DFT-LDA run on Cs2SnCl3I (I4mm) finished: electron band mass = 0.26 m0
GGA-PBEsol run on Ag2CdSiS2Te2 (Fmm2) finished: ΘD (elastic) = 189.8 K, density of electronic states g(E) within roughly 0.4 eV on either side of the Fermi level = 0.062 states/eV per atom
PET-MAD-S 1.6 (machine-learned potential) run on Hg2SSe (P-4m2), in the unit cell of Cd2SSe (remark: without LO-TO splitting) finished: maximum zone-center phonon frequency (no LO-TO splitting) = 250 cm-1
MACE-MPA-0 (machine-learned potential) run on Mg2YIr2 (I4/mmm) finished: min. optical phonon freq. at Γ (imag. as negative) = 69.58 cm-1
PET-MAD-S 1.6+D3(BJ) (machine-learned potential) run on InGa4SbP4 (Cm) finished: atomic volume = 22 Å³ per atom
GGA-PBEsol run on InAl3NAs3 (P3m1) finished: atomic volume = 21 Å³ per atom
HSE run on Cu2HgSnS4 (I-4) finished: calculated minimum direct band gap = 0.620 eV; vs lab value: Cu2HgSnS4 (I-42m): optical gap 0.9 eV (at an unstated temperature)
AM05 run on Sr2SbCl (R-3m) (remark: doubtful) finished: electron band mass = 0.27 m0
r2SCAN+SOC run on Ta2O5 (Pmmn), -2% biaxial strain in the (001) plane finished: atomic volume = 13 Å³ per atom; vs lab value: unstrained Ta2O5 (Pmmm): volume 12.73 Å³/atom (diffraction)
AM05 run on BaAg4As2 (R-3m) finished: E_f = -0.4 eV/atom
r2SCAN+D3(BJ)-ATM run on Sr2HfO4 (Pbam), biaxially strained by -1.5% in the (001) plane finished: atomic volume = 14 Å³ per atom
r²SCAN run on Mg6CdO7 (R-3m) finished: mass density = 4.487 g/cm^3, average nearest-neighbor distance = 2.122 angstrom, cell parameter a = 3.012 angstrom, length of lattice vector c = 52.32 angstrom, mean distance between the cadmium site and the 6 closest atoms = 2.321 angstrom
HSE run on WPtCd (P4/nmm), biaxially strained by +1.5% in the (001) plane finished: atomic volume = 17 Å³ per atom
PET-OMat-S (machine-learned potential) run on ZrRuAg2 (P4/mmm) finished: min. optical phonon freq. at Γ (imag. as negative) = 111.4 cm-1
r2SCAN0+SOC run on InGaAl4N3P3 (Cm) finished: calculated bandgap = 2.0 eV
r2SCAN+rVV10 run on Sn3S2Se4 (P-3m1), on the lattice of Zr3S2Se4 finished: calculated minimum direct band gap = 1.216 eV
r²SCAN run on GaAl5P6 (P-4m2), at a pressure of 3 GPa finished: calculated bandgap = 1.8 eV
GGA-PBEsol run on MgLi2SnSe4 (I-4) finished: static dielectric constant ε0 = 8
GGA-PBEsol run on rhombohedral cadmium metastannate, biaxially strained by -2.4% in the (10-10) plane finished: atomic volume = 13 Å³ per atom
PBEsol+SOC run on Au2SnCuIn2 (P-4m2) finished: density of electronic states g(E) within roughly 0.2 eV on either side of the Fermi level = 0.381 states/eV per atom
HSE12s run on Rb2PdF5 (P4/mmm), at a pressure of 2.5 GPa (remark: without LO-TO splitting) finished: maximum zone-center phonon frequency (no LO-TO splitting) = 571 cm-1
HSE run on Cr2NiPtN (P4/mmm) finished: density of electronic states g(E) within roughly 0.4 eV on either side of the Fermi level = 0.445 states/eV per atom, spin polarisation near the Fermi level = 29.04 %, max. atomic spin moment ms = 2.962 μB
GGA-PBEsol run on ZnCd2Se3 (Cc) finished: calculated minimum direct band gap = 0.663 eV; vs lab value: ZnCd2Se3 (alloy, P63mc): band gap 1.99 eV (295 K, photoluminescence)
MN15-L run on MoCu3 (Pm-3m) (remark: not the ground state) finished: magnetization M = 0.0 μB/atom
GGA-PBEsol run on Mg5GaSn (P4/mmm) finished: min. optical phonon freq. at Γ (imag. as negative) = 77.85 cm-1, 300 K lattice-scattering resistivity in the basal plane = 17.06 μΩ cm, c-axis resistivity due to electron-phonon scattering at 300 K = 17.12 μΩ cm, e-ph coupling constant = 0.406, mean free path of electrons at 300 K = 10.77 nm
GGA-PBEsol run on La2InCuSi2 (P-6m2), on the lattice of La2AgCuSi2 finished: density of electronic states g(E) within roughly 0.2 eV on either side of the Fermi level = 0.723 states/eV per atom, ħω_p (directional average) = 2.680 eV, ωp (basal plane) = 2.758 eV, ρ0λ averaged over transport directions = 19.90 10⁻¹⁶ Ω m², in-plane ρ0 × λ (⊥ c) = 21.58 10⁻¹⁶ Ω m²
HSE run on In4AlGaN6 (Pm), +1% axial strain in the [100] direction finished: min. optical phonon freq. at Γ (imag. as negative) = 81.90 cm-1
GGA-PBEsol run on ScAl3N4 (Amm2), biaxially strained by +1% in the (010) plane finished: strain energy per atom = 2.351 meV/atom, average in-plane stress (tensile positive) = 3.413 GPa
GGA-PBEsol run on mercuric fluoride (Pnma) (remark: without LO-TO splitting) finished: maximum zone-center phonon frequency (no LO-TO splitting) = 367 cm-1
optB88-vdW run on Rb2AgRhH6 (P-3m1) finished: hole eff. mass (directional harmonic avg.) = 2.056 m0
optPBE-vdW run on RhPtAl2 (P4/mmm) (remark: without LO-TO splitting) finished: maximum zone-center phonon frequency (no LO-TO splitting) = 307 cm-1
GGA-PBEsol run on SrMg3Ag2 (P6/mmm) finished: in-plane ρ0 × λ (⊥ c) = 13.34 10⁻¹⁶ Ω m², ρλ product along [001] = 9.147 10⁻¹⁶ Ω m², ν_VRH = 0.291, longitudinal wave speed cL in a polycrystal = 4.062 km s⁻¹, polycrystalline shear wave velocity = 2.206 km s⁻¹, ΘD (elastic) = 255.8 K